First-principles data

ScMn2Ga4 (I4/mmm, No. 139) was studied in AM05, where its electronic DOS in a window of about ±0.2 eV centered on the Fermi energy equals 0.633 states/eV per atom, its spin polarisation of the electronic states near the Fermi level equals -2.00 % and its maximum spin magnetic moment on a single atom equals 2.408 μB.
Within r2SCAN, Pt2Co2GeSi3 (Pm, No. 6) (+3.6% shear strain between [001] and [010]) is found to have an electronic DOS in a window of about ±0.2 eV centered on the Fermi energy of 0.204 states/eV per atom, an energy relative to the unstrained structure of 6.523 meV per atom and a tangential stress of 4.252 GPa.
Within r2SCAN, LaCuO3 (R-3c, No. 167) (-1% uniaxial strain along [11-20]) is found to have an electronic DOS in a window of about ±0.2 eV centered on the Fermi energy of 0.247 states/eV per atom, an energy relative to the unstrained structure of 0.518 meV per atom and a uniaxial stress (tension positive) of -1.336 GPa.
Within HSE06, NbPt3 (Pmmn, No. 59) is found to have an electronic DOS in a window of about ±0.2 eV centered on the Fermi energy of 0.388 states/eV per atom.
CrPt7 (I4/mmm, No. 139) (-3% uniaxial strain along [001]) was studied in PBEsol, where its electronic DOS in a window of about ±0.2 eV centered on the Fermi energy equals 1.302 states/eV per atom, its spin polarisation of the electronic states near the Fermi level equals 37.27 %, its maximum spin magnetic moment on a single atom equals 2.380 μB and its uniaxial stress (tension positive) equals -6.250 GPa.
MnTiVO4 (Cm, No. 8) (+0.8% biaxial strain in the (010) plane) was studied in PBEsol (remark: doubtful: the average over energy may be far from the value at the Fermi level itself, and can even change the other way), where its electronic DOS in a window of about ±0.2 eV centered on the Fermi energy equals 0.360 states/eV per atom.
Within rev-vdW-DF2, Ga4BN4As (R3m, No. 160) (at 1 GPa) is found to have an electronic DOS in a window of about ±0.2 eV centered on the Fermi energy of 0.133 states/eV per atom.
Within r2SCAN, hexagonal ZrRuAs is found to have an electronic DOS in a window of about ±0.2 eV centered on the Fermi energy of 0.620 states/eV per atom.
ThFe2Si2 (I4/mmm, No. 139) was studied in LDA, where its electronic DOS in a window of about ±0.2 eV centered on the Fermi energy equals 0.620 states/eV per atom.
Hf2FeIn (P4/mmm, No. 123) was studied in r2SCAN (remark: doubtful: it relaxed to a cell whose proportions differ from the given one's by over 8%), where its electronic DOS in a window of about ±0.2 eV centered on the Fermi energy equals 0.404 states/eV per atom, its mean magnitude of the group velocity on the Fermi surface equals 4.061 10⁵ m/s, its spin polarisation of the electronic states near the Fermi level equals 28.83 % and its maximum spin magnetic moment on a single atom equals 1.870 μB.
Within MS1, PtNi3Se6 (R3, No. 146) is found to have an electronic DOS in a window of about ±0.2 eV centered on the Fermi energy of 0.538 states/eV per atom.
Within PBEsol, Ti2PdAuGa4 (Amm2, No. 38) is found to have an electronic DOS in a window of about ±0.2 eV centered on the Fermi energy of 0.700 states/eV per atom.
Within rev-vdW-DF2, Mo2TaSe2Te4 (P3m1, No. 156) is found to have an electronic DOS in a window of about ±0.2 eV centered on the Fermi energy of 0.483 states/eV per atom.
Within HSE06, SrScAg2Ga2 (P-3m1, No. 164) is found to have an electronic DOS in a window of about ±0.2 eV centered on the Fermi energy of 0.372 states/eV per atom, a G_Hill of 36.32 GPa, a Young's modulus E in the Hill approximation of 90.28 GPa, a stiffness matrix element C11 of 146.7 GPa, a stiffness matrix element C12 of 47.31 GPa and a stiffness matrix element C13 of 17.32 GPa.
cubic tantalum carbide was studied in HSE06, where its electronic DOS in a window of about ±0.2 eV centered on the Fermi energy equals 0.257 states/eV per atom, its mean magnitude of the group velocity on the Fermi surface equals 11.69 10⁵ m/s, its G_Hill equals 245.1 GPa, its Young's modulus E in the Hill approximation equals 597.2 GPa, its stiffness matrix element C11 equals 788.4 GPa and its stiffness matrix element C12 equals 135.8 GPa. As measured, it has a shear modulus of 221 GPa, a Young's modulus of 537 GPa (room-temperature experiment of Brown et al. 1966), a C11 of 550 GPa (B1, single crystal, neutron data) and a C12 of 150 GPa (B1, single crystal, neutron data).
Within WC, CoNiB2 (Amm2) is found to have an electronic DOS in a window of about ±0.2 eV centered on the Fermi energy of 0.513 states/eV per atom and a mean magnitude of the group velocity on the Fermi surface of 3.283 10⁵ m/s.
Within mTASK, Cd2Sn2SeS3 (I4/mmm, No. 139) is found to have an electronic DOS in a window of about ±0.2 eV centered on the Fermi energy of 0.109 states/eV per atom.
Within r2SCAN, Sc5Co4Pd (P4/mmm, No. 123) is found to have an electronic DOS in a window of about ±0.2 eV centered on the Fermi energy of 0.496 states/eV per atom.
ZnNi5 (Cmmm) was studied in HSE06, where its electronic DOS in a window of about ±0.2 eV centered on the Fermi energy equals 0.342 states/eV per atom, its spin polarisation of the electronic states near the Fermi level equals -43.14 % and its maximum spin magnetic moment on a single atom equals 0.790 μB.
FeNb2TeS5 (Cm, No. 8) was studied in MGGAC, where its electronic DOS in a window of about ±0.2 eV centered on the Fermi energy equals 0.157 states/eV per atom and its maximum spin magnetic moment on a single atom equals 2.539 μB.
Within r2SCAN, Ti2TaCu6 (P6/mmm, No. 191) is found to have an electronic DOS in a window of about ±0.2 eV centered on the Fermi energy of 0.473 states/eV per atom.
Ru4Ni5 (I4/mmm, No. 139) (on the lattice of Fe4Ni5) was studied in r2SCAN+rVV10, where its electronic DOS in a window of about ±0.2 eV centered on the Fermi energy equals 1.331 states/eV per atom.
LaRhNiSnSb (P4/nmm, No. 129) was studied in PBEsol, where its electronic DOS in a window of about ±0.2 eV centered on the Fermi energy equals 0.631 states/eV per atom.
Ir4Au5 (I4/mmm, No. 139) was studied in PBEsol, where its electronic DOS in a window of about ±0.2 eV centered on the Fermi energy equals 0.789 states/eV per atom.
Ce2PtRh5B2 (I4/mmm, No. 139) was studied in r2SCAN, where its electronic DOS in a window of about ±0.2 eV centered on the Fermi energy equals 2.172 states/eV per atom, its spin polarisation of the electronic states near the Fermi level equals 91.52 % and its maximum spin magnetic moment on a single atom equals 0.463 μB.
Within vdW-DF-cx, CuInSn2O6 (R3, No. 146) (-2% uniaxial strain along [11-20]) (remark: doubtful: the average over energy may be far from the value at the Fermi level itself, and can even change the other way) is found to have an electronic DOS in a window of about ±0.2 eV centered on the Fermi energy of 0.692 states/eV per atom.
FeCo3Si2 (C2/m, No. 12) (at 2.5 GPa) was studied in r2SCAN, where its electronic DOS in a window of about ±0.2 eV centered on the Fermi energy equals 0.500 states/eV per atom, its spin polarisation of the electronic states near the Fermi level equals -35.58 % and its maximum spin magnetic moment on a single atom equals 2.884 μB.
Within HSE06, AgAl2Se4 (P-42m, No. 111) is found to have an electronic DOS in a window of about ±0.2 eV centered on the Fermi energy of 0.449 states/eV per atom, a G_Hill of 12.77 GPa, a Young's modulus E in the Hill approximation of 34.26 GPa, a stiffness matrix element C11 of 55.20 GPa, a stiffness matrix element C12 of 41.00 GPa and a stiffness matrix element C13 of 22.40 GPa.
Sc4PtPd2Zn (R-3m) was studied in HSE06, where its electronic DOS in a window of about ±0.2 eV centered on the Fermi energy equals 0.510 states/eV per atom.
Within LDA, KGaOS (Pmm2, No. 25) is found to have an electronic DOS in a window of about ±0.2 eV centered on the Fermi energy of 0.104 states/eV per atom.
infinite-layer SrCuO2 (P4/mmm, No. 123) was studied in HSE12s+SOC, where its electronic DOS in a window of about ±0.2 eV centered on the Fermi energy equals 0.140 states/eV per atom.
Within r2SCAN-L, Nb2TaMo6 (C2/m, No. 12) (-3% uniaxial strain along [100]) is found to have an electronic DOS in a window of about ±0.2 eV centered on the Fermi energy of 0.516 states/eV per atom.